{"compound": "MgLaGa", "space_group": "P31m, trigonal", "system": "Li_{Mg}, substituted fraction x = 1/9", "method": "r2SCAN meta-GGA", "lattice constant a [Å]": 7.573, "lattice constant c [Å]": 4.621, "mean distance from the doped site to its 12 nearest neighbours [Å]": 3.273, "change in volume per atom [%]": -0.569}
{"compound": "NaCl-type HfC", "system": "B_{C}, substituted fraction x = 1/16", "method": "DFT-LDA", "lattice constant a [Å]": 4.586, "mean distance from the doped site to its 6 nearest neighbours [Å]": 2.328, "change in volume per atom [%]": 0.593}
{"compound": "SnSi₇", "space_group": "P4̄m2, tetragonal", "system": "Ga_{Si} (site 2 of 4), substituted fraction x = 1/28", "method": "r2SCAN meta-GGA", "lattice constant a [Å]": 3.930, "lattice constant c [Å]": 11.29, "mean distance from the doped site to its 4 nearest neighbours [Å]": 2.401, "change in volume per atom [%]": 0.408}
{"compound": "PtNi₃Al₄", "space_group": "R3, rhombohedral", "system": "Ga_{Al} (next to 6 Al, 6 Ni and 1 Pt), 25% Ga doping", "method": "DFT (PBEsol)", "lattice constant a [Å]": 6.589, "lattice constant c [Å]": 8.108, "mean distance from the doped site to its 13 nearest neighbours [Å]": 2.687, "change in volume per atom [%]": 0.215}
{"compound": "FeNiB2", "space_group": "Amm2", "system": "Cu substituting for Ni, 1 in 6", "method": "DFT (PBE)", "lattice constant a [Å]": 2.994, "lattice constant b [Å]": 2.931, "lattice constant c [Å]": 7.370, "mean distance from the doped site to its 7 nearest neighbours [Å]": 2.199, "change in volume per atom [%]": 0.870}
{"compound": "Sn₂Si₃Ge₅", "space_group": "Imm2, orthorhombic", "system": "P_{Ge} (next to 4 Si), 10% P doping", "method": "r2SCAN meta-GGA", "lattice constant a [Å]": 4.105, "lattice constant b [Å]": 20.50, "lattice constant c [Å]": 5.643, "mean distance from the doped site to its 4 nearest neighbours [Å]": 2.374, "change in volume per atom [%]": -1.064}
{"compound": "W₂C", "space_group": "Pbcn, orthorhombic", "method": "DFT (PBE)", "lattice constant a [Å]": 4.750, "lattice constant b [Å]": 6.102, "lattice constant c [Å]": 5.231, "experimental value": "a = 4.719, b = 6.017, c = 5.181 Å (single crystal, single-crystal X-ray diffraction, on the paper's own axes)"}
{"compound": "YCo₂Ge₂", "space_group": "I4/mmm, tetragonal", "method": "DFT (PBEsol)", "lattice constant a [Å]": 3.903, "lattice constant c [Å]": 10.01, "experimental value": "a = 3.97, c = 10.06 Å (ThCr2Si2-type tetragonal, 300 K, powder x-ray diffraction)"}
{"compound": "GeSi₂", "space_group": "P1, triclinic", "system": "B_{Si} (site 2 of 8), substituted fraction x = 1/16", "method": "DFT (PBE)", "lattice constant a [Å]": 3.846, "lattice constant b [Å]": 6.424, "lattice constant c [Å]": 10.22, "mean distance from the doped site to its 4 nearest neighbours [Å]": 2.106, "change in volume per atom [%]": -3.886}
{"compound": "Ti₂N₂O", "space_group": "Cmc2₁, orthorhombic", "method": "r2SCAN meta-GGA", "lattice constant a [Å]": 10.06, "lattice constant b [Å]": 6.018, "lattice constant c [Å]": 5.424}
{"compound": "Li4Mg2SiSn", "space_group": "Cmm2", "system": "As substituting for Sn, 1 in 4", "method": "DFT (PBEsol)", "lattice constant a [Å]": 9.099, "lattice constant b [Å]": 9.096, "lattice constant c [Å]": 6.586, "mean distance from the doped site to its 14 nearest neighbours [Å]": 3.045, "change in volume per atom [%]": -1.535}
{"compound": "BiSbSe₃", "space_group": "R3m, rhombohedral", "system": "Pb_{Sb}, substituted fraction x = 1/7", "method": "PBE+D3(BJ)", "lattice constant a [Å]": 4.089, "lattice constant c [Å]": 28.44, "mean distance from the doped site to its 6 nearest neighbours [Å]": 3.035, "change in volume per atom [%]": 0.338}
{"compound": "GeSb2Te4", "space_group": "R-3m", "system": "In substituting for Ge, 1 in 4", "method": "r2SCAN meta-GGA", "lattice constant a [Å]": 4.315, "lattice constant c [Å]": 39.29, "mean distance from the doped site to its 6 nearest neighbours [Å]": 3.017, "change in volume per atom [%]": 0.979}
{"compound": "WMoSe₂Te₂", "space_group": "Pm, monoclinic", "system": "Sb_{Se} (site 3 of 4), 12.5% Sb doping", "method": "PBE+D3(BJ)", "lattice constant a [Å]": 6.130, "lattice constant b [Å]": 3.389, "lattice constant c [Å]": 12.99, "mean distance from the doped site to its 3 nearest neighbours [Å]": 2.762, "change in volume per atom [%]": -0.846}
{"compound": "TaMoCo4", "space_group": "F-43m", "system": "Nb substituting for Ta, 1 in 4", "method": "DFT (PBEsol)", "lattice constant a [Å]": 6.581, "mean distance from the doped site to its 16 nearest neighbours [Å]": 2.761, "change in volume per atom [%]": 0.011}
{"compound": "α-quartz BeF₂", "space_group": "P3₁21, trigonal", "method": "r2SCAN meta-GGA", "remark": "doubtful", "lattice constant a [Å]": 4.670, "lattice constant c [Å]": 5.136, "experimental value": "a = 4.739, c = 5.179 Å (trigonal, α-quartz type)"}
{"compound": "PtBi₂", "space_group": "P31m, trigonal", "method": "DFT (PBE)", "lattice constant a [Å]": 6.686, "lattice constant c [Å]": 6.297, "experimental value": "a = 6.571, c = 6.171 Å (trigonal layered, noncentrosymmetric P31m, single crystal, single-crystal X-ray diffraction)"}
{"compound": "tausonite (SrTiO₃)", "system": "vanadium incorporated on the titanium sublattice, 12.5% V doping", "method": "DFT (PBE)", "lattice constant a [Å]": 3.933, "mean distance from the doped site to its 6 nearest neighbours [Å]": 1.939, "change in volume per atom [%]": -0.625}
{"compound": "B11 TiAg", "space_group": "P4/nmm", "method": "DFT (PBEsol)", "lattice constant a [Å]": 2.875, "lattice constant c [Å]": 8.029, "experimental value": "a = 2.903 Å"}
{"compound": "RhPt", "space_group": "P4/mmm", "method": "DFT (PBE)", "lattice constant a [Å]": 2.762, "lattice constant c [Å]": 3.888}
{"compound": "MgZn3O4", "space_group": "P3m1", "method": "DFT (PBEsol)", "lattice constant a [Å]": 3.248, "lattice constant c [Å]": 10.35, "density [g/cm³]": 4.996, "mean distance to the nearest neighbour [Å]": 1.971, "shortest distance between two atoms [Å]": 1.960}
{"compound": "Ta2O5", "space_group": "Cmmm", "system": "F substituting for O (site 2 of 3), 20% F", "method": "DFT (PBE)", "lattice constant a [Å]": 4.076, "lattice constant b [Å]": 13.07, "lattice constant c [Å]": 3.851, "mean distance from the doped site to its 3 nearest neighbours [Å]": 2.221, "change in volume per atom [%]": 3.632}
{"compound": "Ga₄SnSiO₁₀", "space_group": "Amm2, orthorhombic", "method": "DFT (PBEsol)", "lattice constant a [Å]": 9.842, "lattice constant b [Å]": 3.637, "lattice constant c [Å]": 9.825}
{"compound": "La2Si2O7", "space_group": "P21/m", "system": "Cl substituting for O (site 4 of 5), 1 in 28", "method": "r2SCAN meta-GGA", "lattice constant a [Å]": 5.205, "lattice constant b [Å]": 8.710, "lattice constant c [Å]": 7.598, "mean distance from the doped site to its nearest neighbour [Å]": 2.094, "change in volume per atom [%]": 2.179}